{"compound": "B-Ta2O5", "space_group": "C2/c, #15", "system": "+1% biaxial strain in the (100) plane", "method": "DFT-HSE06", "mean atomic volume [Å^3/atom]": 12.2, "experimental value": "unstrained Ta2O5 (Pmmm): volume = 12.73 Å³/atom (diffraction)"}
{"compound": "CoRuAs", "space_group": "F-43m, #216", "method": "DFT-PBEsol", "calculated band gap [eV]": 0.00}
{"compound": "Ga5Al2Sb7", "space_group": "I-4m2, #119", "system": "+2.4% uniaxial strain along [001]", "method": "DFT-PBEsol", "remark": "doubtful: the gap is so narrow that the bands may be inverted", "direction-averaged hole mass m_h (harmonic mean) [mₑ]": 0.046}
{"compound": "Au2AsPO8", "space_group": "P-4, #81", "method": "vdW-DF-cx", "direction-averaged hole mass m_h (harmonic mean) [mₑ]": 2.656}